r2SCAN meta-GGA predicts that MgV2Se4 (space group C2/m) has a density of states within about 0.2 eV of the Fermi energy of 0.507 states/eV per atom.
SCAN+rVV10 gives Cs2AgBiCl6 double perovskite (space group Fm-3m) (-2.25% biaxial strain in the (001) plane, other dimensions held) a m<sub>e</sub>* of 0.37 mₑ.
r2SCAN+D3(BJ) gives ordered Zr<sub>0.5</sub>Ti<sub>0.5</sub>Te<sub>2</sub> (space group #10) (biaxial ε<sub>∥</sub> = -2.4%, (100) plane) (remark: doubtful: the average over energy may be far from the value at the Fermi level itself, and can even change the other way) a density of states within about 0.2 eV of the Fermi energy of 0.309 states/eV per atom.
r2SCAN meta-GGA gives Ti<sub>2</sub>WMoCo<sub>8</sub> (space group #156) (remark: doubtful) a density of states within about 0.4 eV of the Fermi energy of 1.091 states/eV per atom, a spin polarization ratio near the Fermi energy of -35.25 % and a highest spin moment of any atom of 1.777 μ_B.
SevenNet-l3i5+D3(BJ) (machine-learned potential) predicts that In2GaSe2S (space group P3m1) has a mean atomic volume of 27 Å³/atom.
PET-OMat-S (machine-learned potential) predicts that Zr<sub>2</sub>RuCo (space group #166) (remark: not the ground state) has a bulk modulus B<sub>0</sub> of 157 GPa.
rigid-ion Morse (force field) predicts that ZnAl<sub>2</sub>SnO<sub>6</sub> (space group #146) (R3 ordered phase, 23% dissimilar pairs) has a mean atomic volume of 10 Å³/atom.
PET-MAD-S 1.6 (machine-learned potential) gives Rb<sub>2</sub>GeBr<sub>4</sub> (space group #139) (same cell size and shape as Cs<sub>2</sub>GeBr<sub>4</sub>) a polycrystalline shear modulus in the Voigt-Reuss-Hill approximation of 7.38 GPa, a Young's modulus (Voigt–Reuss–Hill average) of 18.34 GPa, a C11 of 34.47 GPa, a C12 of 4.22 GPa, a C13 of 4.04 GPa and a C33 of 18.01 GPa.
DFT (PBEsol) gives GaPd<sub>6</sub>Te (space group #123) a C33 of 221.2 GPa, a C44 of 63.39 GPa, a VRH Poisson's ratio of 0.370, a longitudinal sound speed in the polycrystalline material of 4.609 km s⁻¹, a S-wave velocity of the polycrystalline material of 2.096 km s⁻¹ and an elastic Debye temperature θ<sub>D</sub> of 283.5 K.
DFT (PBEsol) predicts that Fe<sub>10</sub>Ga<sub>5</sub>Si (space group #71) has a net magnetization of 1.1 μB per atom.
HSE06 hybrid DFT predicts that ZnInBiTe (space group R3m) has a density of states within about 0.2 eV of the Fermi energy of 0.016 states/eV per atom.
optPBE-vdW predicts that V4CrS4 (space group I4/m) has a density of states within about 0.2 eV of the Fermi energy of 0.711 states/eV per atom.
PBE0-1/3 predicts that Cu<sub>4</sub>MnSi<sub>2</sub>S<sub>7</sub> (space group #5) has a highest spin moment of any atom of 4.514 μ_B.
PET-OMAD-S (machine-learned potential) gives Ga<sub>3</sub>In<sub>3</sub>P<sub>2</sub>Sb<sub>4</sub> (space group #8) a polycrystalline shear modulus in the Voigt-Reuss-Hill approximation of 23.30 GPa, a Young's modulus (Voigt–Reuss–Hill average) of 60.56 GPa, a VRH Poisson's ratio of 0.300, an empirically estimated Vickers hardness of 3.518 GPa, a longitudinal sound speed in the polycrystalline material of 3.883 km s⁻¹ and a S-wave velocity of the polycrystalline material of 2.077 km s⁻¹.
DFT (PBEsol) predicts that Zr<sub>3</sub>SnN (space group #63) has a bulk modulus B<sub>0</sub> of 146 GPa.
PET-OMat-S (machine-learned potential) predicts that Mo<sub>2</sub>CrN (space group #194) (remark: without LO-TO splitting) has a highest optical phonon frequency at Γ of 560 cm⁻¹.
PET-OMat-S (machine-learned potential) predicts that SrPb4Se4S (space group Immm) has a mean atomic volume of 30 Å³/atom.
r2SCAN+SOC predicts that Mg<sub>3</sub>S<sub>2</sub>Se (space group #160) has a computed band gap of 3.4 eV.
Measurements on SrI2 (Pbca) find a volume of 41.18 Å³/atom (diffraction). r2SCAN+D3(BJ) predicts that SrI<sub>2</sub> (space group #166) has a mean atomic volume of 46 Å³/atom.
DFT (PBEsol) predicts that ordered Ta<sub>0.1</sub>Nb<sub>0.9</sub> (space group #123) (biaxial ε<sub>∥</sub> = +2%, (001) plane) (remark: doubtful) has an E(ε) − E(0) of 8.852 meV/atom.
r2SCAN meta-GGA gives ZrTiIr (space group #74) a unit cell dimension a of 5.379 Å, a unit-cell edge length b of 5.514 Å, a unit-cell edge length c of 7.092 Å, a calculated density of 10.46 g/cm^3, an average nearest-neighbor distance ⟨d<sub>NN</sub>⟩ of 2.728 Å and a distance from iridium to the closest atom in its first coordination shell of 2.618 Å.
HSE06 hybrid DFT gives YAuOS (space group #67) a computed band gap of 1.0 eV.
r2SCAN meta-GGA gives Ti<sub>4</sub>N<sub>3</sub> (space group #139) (at 2.5 gigapascals) a reflectance at 589 nm of 56.26 %, a n(589 nm) of 2.559, an Im(ñ) at 589 nm of 3.277, a n(193 nm) of 2.031 and an Im(ñ) at 193 nm of 1.718.
DFT (PBEsol) predicts that CdMnS<sub>2</sub> (space group #8) (biaxial ε<sub>∥</sub> = +0.5%, (100) plane) has a m<sub>e</sub>* of 0.25 mₑ.